[DFT (PBE)] TaSe2, sheet, two layers, turned 180°, Se over Se: E_vac − EF = 5.4 eV
[DFT (PBEsol)] InBSb₂ (P4̄m2, tetragonal): E_f = 0.4 eV per atom
[AM05] TaInSeS (Pmm2), 1 + 1 superlattice: average volume per atom = 22 A^3/atom
[r2SCAN meta-GGA] H₂CaCdO₂Cl₂ (P3m1, trigonal), m/n superlattice, m = 1, n = 1: ρ = 3.452 g/cc, average nearest-neighbor distance ⟨dNN⟩ = 1.731 Å, a-axis length = 3.780 Å, lattice parameter c = 10.01 Å, mean bond length at the Cd site for 3-fold coordination = 2.295 Å, mean bond length at the Ca site for 3-fold coordination = 2.309 Å
[MS2] CuZnO₂ (P3m1, trigonal): computed energy gap = 0.0 eV
[DFT (PBEsol)] Mg₂ZnCdO₄ (P4̄m2, tetragonal), m/n superlattice, m = 1, n = 1: average volume per atom = 13 A^3/atom
[PBE+D3(BJ)] wurtzite InSb (P63mc): average volume per atom = 35 A^3/atom [expt.: InSb (F-43m): volume = 33.85 Å³/atom (diffraction)]
[LAK] TiSnSe₄ (I4̄, tetragonal), m/n superlattice, m = 1, n = 1: average electron effective mass = 0.62 m₀
[HSE06 hybrid DFT] SnS2, sheet, two layers, parallel, S over a deeper S: E_vac − E_VBM = 7.3 eV
[PET-OMat-S (machine-learned potential)] Al2PSb (R3m): average volume per atom = 25 A^3/atom
[revPBE+D3(BJ)] Bi₂SeTe₂, two-dimensional crystal (remark: doubtful): electron affinity (EA) = 4.4 eV
[DFT (PBE)] CoNiSSe (P3m1, trigonal), m/n superlattice, m = 3, n = 3: ρ = 6.751 g/cc, average nearest-neighbor distance ⟨dNN⟩ = 2.391 Å, a-axis length = 3.517 Å, lattice parameter c = 15.75 Å, mean bond length at the Ni site for 8-fold coordination = 2.491 Å, mean bond length at the Co site for 8-fold coordination = 2.450 Å
[PET-OMAD-S (machine-learned potential)] MgCdZn₂Te₄ (P3m1, trigonal), m/n superlattice, m = 1, n = 1: VRH shear modulus G = 16.42 GPa, Young's modulus (Voigt–Reuss–Hill average) = 43.57 GPa, single-crystal elastic constant C11 = 63.87 GPa, single-crystal elastic constant C12 = 33.30 GPa, single-crystal elastic constant C13 = 25.53 GPa, single-crystal elastic constant C33 = 81.23 GPa
[revPBE+D3(BJ)] SrGaSi (Pmma, orthorhombic), m/n superlattice, m = 1, n = 1: electronic DOS in a window of about ±0.4 eV centered on the Fermi energy = 0.435 states/eV per atom
[MACE-MPA-0 (machine-learned potential)] calcite-type AlBO₃: E_f = -2.9 eV per atom
[PET-MAD-S 1.6 (machine-learned potential)] LaYCF (R3̄m, rhombohedral), m/n superlattice, m = 2, n = 2: VRH shear modulus G = 51.99 GPa, Young's modulus (Voigt–Reuss–Hill average) = 126.0 GPa, single-crystal elastic constant C11 = 151.8 GPa, single-crystal elastic constant C12 = 38.38 GPa, single-crystal elastic constant C13 = 38.38 GPa, single-crystal elastic constant C33 = 124.9 GPa
[PET-OMat-S (machine-learned potential)] SnCdSeS (P3m1, trigonal), m/n superlattice, m = 3, n = 3: average volume per atom = 24 A^3/atom
[SCAN] PdAuSn₈ (C222, orthorhombic) (remark: doubtful: it includes the strain energy of another functional's geometry): E_f = -0.1 eV per atom
[WC] Ti2TaNbCu4 (P4/mmm) (remark: doubtful): electronic DOS in a window of about ±0.4 eV centered on the Fermi energy = 1.023 states/eV per atom
[DFT (PBEsol)] InGaPAs (Pmm2, orthorhombic), m/n superlattice, m = 1, n = 1: K0 = 68 GPa
[HSE06 hybrid DFT] chalcopyrite-type ZnSnSb₂: computed energy gap = 0.5 eV [expt.: band gap = 0.4 eV]
[DFT (PBEsol)] In₄AsPSb₂ (P222₁, orthorhombic), m/n superlattice, m = 2, n = 2: E_f = -0.1 eV per atom
[DFT (PBE)] HfGeSi₄C₆ (P3m1, trigonal), m/n superlattice, m = 2, n = 2: harmonic mean of the directional hole effective masses = 0.644 m₀
[DFT (PBE)] AlGaAs₂ (P3m1, trigonal), m/n superlattice, m = 1, n = 1: VRH shear modulus G = 39.26 GPa, Young's modulus (Voigt–Reuss–Hill average) = 97.84 GPa